{"formula": "Ba2IrInO6", "sg": "C2/m", "experiment": "Ba2IrInO6 (P-3m1): volume = 14.56 Å³/atom (diffraction)", "xc": "PBEsol", "volume per atom [Å3/atom]": 13.8}
{"formula": "SnWS2Se2", "sg": "P-3m1", "xc": "r2SCAN+rVV10", "volume per atom [Å3/atom]": 22.0}
{"formula": "Co-Ir compound CoIr₃", "sg": "#221", "xc": "vdW-DF-C09", "volume per atom [Å3/atom]": 13.2}
{"formula": "cesium iridium sulfide Cs₄IrS₄", "sg": "#12", "xc": "MACE-MPA-0 (machine-learned potential)", "remark": "not the ground state", "volume per atom [Å3/atom]": 37.3}
{"formula": "InSc₂CSn", "sg": "#123", "xc": "PBEsol", "volume per atom [Å3/atom]": 18.5}
{"formula": "selenium(VI) oxide", "sg": "#182", "experiment": "SeO3 (P-421c): volume = 15.32 Å³/atom (diffraction)", "xc": "PBEsol", "volume per atom [Å3/atom]": 9.3}
{"formula": "Ca₂Mg₂SiGe", "sg": "#26", "xc": "r2SCAN", "volume per atom [Å3/atom]": 22.9}
{"formula": "Sc₂In₃B₂N₇", "sg": "#107", "xc": "PET-OMat-S (machine-learned potential)", "volume per atom [Å3/atom]": 11.5}
{"formula": "vanadium chromium indium boride VCr₂InB₄", "sg": "#47", "xc": "r2SCAN", "volume per atom [Å3/atom]": 9.6}
{"formula": "α-Al₄SiC₄", "case": "biaxially strained by -1% in the (0001) plane", "experiment": "unstrained Al4SiC4 (P63mc): volume = 11.20 Å³/atom (298 K, diffraction)", "xc": "HSE06", "volume per atom [Å3/atom]": 11.0}
{"formula": "barium aluminum zirconium oxide BaAl₂ZrO₆", "sg": "#14", "case": "at 2.5 gigapascals", "xc": "rigid-ion Morse (force field)", "volume per atom [Å3/atom]": 13.1}
{"formula": "Ca₄P₂ClI", "sg": "#166", "xc": "PET-MAD-S 1.6 (machine-learned potential)", "volume per atom [Å3/atom]": 27.7}
{"formula": "Ti₃SbO₂", "sg": "#164", "case": "at 3 gigapascals", "xc": "HSE06", "volume per atom [Å3/atom]": 12.4}
{"formula": "potassium indium selenide KInSe₂", "sg": "#122", "experiment": "KInSe2 (C2/c): volume = 31.17 Å³/atom (diffraction)", "xc": "r2SCAN", "volume per atom [Å3/atom]": 32.7}
{"formula": "inverse spinel dimagnesium titanate", "sg": "#74", "case": "biaxially strained by -1.5% in the (010) plane", "xc": "PBEsol", "volume per atom [Å3/atom]": 10.5}
{"formula": "cadmium silicon diphosphide chalcopyrite", "case": "-2.4% strain applied along the [110] axis", "xc": "HSE06", "volume per atom [Å3/atom]": 21.0}
{"formula": "La2TiZnSb2O2", "sg": "P-4m2", "xc": "HSE06", "volume per atom [Å3/atom]": 21.4}
{"formula": "krypton", "sg": "#194", "case": "at 8 gigapascals", "xc": "r2SCAN+rVV10", "volume per atom [Å3/atom]": 28.2}
{"formula": "Ge₇Si", "sg": "#8", "case": "+2.25% strain applied along the [100] axis", "xc": "PBEsol", "volume per atom [Å3/atom]": 22.9}
{"formula": "MgMnSe2", "sg": "P-4m2", "case": "at 6 GPa", "xc": "WC", "volume per atom [Å3/atom]": 23.0}
{"formula": "Co₆SiSb", "sg": "#123", "case": "-0.75% strain applied along the [001] axis", "xc": "SevenNet-l3i5 (machine-learned potential)", "volume per atom [Å3/atom]": 11.9}
{"formula": "elemental phosphorus", "sg": "#221", "case": "at 10 gigapascals", "experiment": "P (Cmce) at ambient pressure: volume = 19.03 Å³/atom (293 K, diffraction)", "xc": "rVV10", "volume per atom [Å3/atom]": 14.0}
{"formula": "ZnCu2SiTe3S", "sg": "Pc", "xc": "PBEsol+D3(BJ)", "volume per atom [Å3/atom]": 22.8}
{"formula": "Zn₅S₃Se₂", "sg": "#160", "case": "-2.25% strain applied along the [0001] axis", "xc": "PBEsol", "volume per atom [Å3/atom]": 20.2}